Computed values

1. HfO8Ti2V (C222, No. 21), -0.8% biaxial strain in the (100) plane: DFT (PBEsol) average volume per atom 11.7 A^3/atom
2. Lu3Sb4Sc (Pm-3m, No. 221), -1.5% uniaxial strain along [111]: rMS-RPBEl (remark: doubtful) strain energy per atom 0.503 meV per atom
3. ordered Ba0.8Ca0.2Te (R-3m, No. 166): hybrid DFT (HSE06) cell length a 4.884 Å, c lattice constant 59.91 Å, density 4.941 g/cc, nearest-neighbor distance averaged over all atoms 3.436 Å, shortest bond length from Ba to its first coordination sphere 3.497 Å, d_max from Ba to its first coordination shell 3.500 Å
4. RbSe2Ti (C2/c, No. 15): PET-OMat-S (machine-learned potential) shear modulus (VRH average) 5.56 GPa, Young's modulus (Voigt–Reuss–Hill average) 14.52 GPa, νH 0.305, aggregate compressional wave velocity VP 2.379 km/s, polycrystalline shear wave velocity 1.259 km/s, Debye temperature ΘD from the average sound velocity 128.8 K
5. GaHgSSe (P63mc, No. 186): r²SCAN+D3(BJ) density of electronic states g(E) within roughly 0.2 eV on either side of the Fermi level 0.382 states/eV per atom
6. CoPtCuAl3 (Pmm2): hybrid DFT (HSE06) density of electronic states g(E) within roughly 0.2 eV on either side of the Fermi level 0.256 states/eV per atom, spin polarisation near the Fermi level -4.69 %, highest spin moment of any atom 2.062 Bohr magnetons
7. Ag2Cu3Ru (P3m1, No. 156): DFT (r2SCAN) density of electronic states g(E) within roughly 0.2 eV on either side of the Fermi level 0.464 states/eV per atom, spin polarisation near the Fermi level -4.29 %
8. CsKNa2Hg4P4 (I4mm): N12 average volume per atom 26.3 A^3/atom
9. Co4Mo3Sn2 (P-3m1, No. 164): HISS net magnetization 0.86 μ_B/atom
10. Al2As3Ga2N (P-4m2, No. 115), +2.25% biaxial strain in the (001) plane: DFT (r2SCAN) ε⊥ (normal to the (001) plane) -2.190 %
11. AlTeS (P21/c), on the lattice of InTeS: DFT (r2SCAN) density of electronic states g(E) within roughly 0.4 eV on either side of the Fermi level 0.186 states/eV per atom
12. O2Sn (Fd-3m, No. 227), -2.4% uniaxial strain along [110]: DD-r²SCANH calculated Eg^dir 5.109 eV [measured: unstrained O2Sn (rutile, P42/mnm): band gap = 3.6 eV (direct, low temperature)]
13. Bi2CdGa (Fm-3m, No. 225): LAK (remark: doubtful) density of electronic states g(E) within roughly 0.2 eV on either side of the Fermi level 0.507 states/eV per atom, avg. Fermi velocity vF 9.300 10⁵ m/s
14. C5Mo2Ti2W (R3m, No. 160), -3.6% biaxial strain in the (0001) plane: DFT (PBEsol) density of electronic states g(E) within roughly 0.2 eV on either side of the Fermi level 0.419 states/eV per atom, strain energy per atom 48.00 meV per atom, avg. in-plane stress (+ = tension) -22.12 GPa
15. Sn2SeTe, sheet, +1.2% biaxial strain in its plane: hybrid DFT (HSE06) calculated band gap Eg 1.00 eV
16. CsGdS2 (P63/mmc): PBEsol+SOC highest spin moment of any atom 6.734 Bohr magnetons, largest orbital moment magnitude on any atom 0.032 Bohr magnetons
17. LiNbO3-type GeO3Zn (R3c, No. 161): TM conduction-band effective mass 0.23 m_e
18. AsB4Mo10P (I422, No. 97), +1% uniaxial strain along [100]: r²SCAN+D3(BJ) density of electronic states g(E) within roughly 0.4 eV on either side of the Fermi level 0.632 states/eV per atom, strain energy per atom 1.327 meV per atom, stress along the uniaxial loading direction (positive for tension) 3.310 GPa
19. CdO6Sn5, two-dimensional (2D) nanosheet: hybrid DFT (HSE06) calculated Eg^dir 2.287 eV
20. Ti8W (I4/mmm, No. 139): PET-OMAD-S (machine-learned potential) average volume per atom 16.4 A^3/atom
21. As3PbPd4Sr2 (P-4m2, No. 115), -2.25% biaxial strain in the (110) plane, other dimensions held: MS-B86bl (remark: doubtful) strain energy per atom 14.29 meV per atom
22. BiCsKLaTe4 (P2/m, No. 10): DFT (PBEsol) formation enthalpy -1.00 eV atom⁻¹
23. AsCs2F6Rb (Fm-3m, No. 225): LAK calculated Eg^dir 5.010 eV
24. CdCu2S4Si (Pmn21, No. 31), at 2.5 GPa: hybrid DFT (HSE06) average volume per atom 18.9 A^3/atom [measured: CdCu2S4Si (Pmn21) at ambient pressure: volume = 19.24 Å³/atom (diffraction)]
25. F6In2MnZn (Fm-3m, No. 225): PBEsol+U conduction-band effective mass 0.42 m_e
26. CoGeSr2 (R3m, No. 160), on the lattice of Sr2IrGe: MACE-MPA-0 (machine-learned potential) bulk elastic modulus 17 GPa
27. C7H11NO5 (P-1, No. 2), -1% uniaxial strain along [010]: DFT (r2SCAN) (remark: doubtful) conduction-band effective mass 7.17 m_e
28. CaFO (C2/m, No. 12): B3LYP calculated Eg^dir 6.589 eV
29. CuNb13O33 (C2/m, No. 12): CAM-B3LYP (remark: doubtful: the k-mesh, or the interpolation on it, may be too coarse) calculated Eg^dir 6.245 eV
30. SnZnO2 (P21/m), at 5 GPa: r²SCAN+D3(BJ) average volume per atom 13.7 A^3/atom
31. C14 TiCr2 (P63/mmc), -0.75% biaxial strain in the (10-10) plane: r²SCAN-L density of electronic states g(E) within roughly 0.4 eV on either side of the Fermi level 0.758 states/eV per atom
32. PdPtTa6 (Pm-3, No. 200), +0.8% uniaxial strain along [111]: DFT (PBEsol) density of electronic states g(E) within roughly 0.2 eV on either side of the Fermi level 1.047 states/eV per atom, strain energy per atom 0.662 meV per atom, stress along the uniaxial loading direction (positive for tension) 1.601 GPa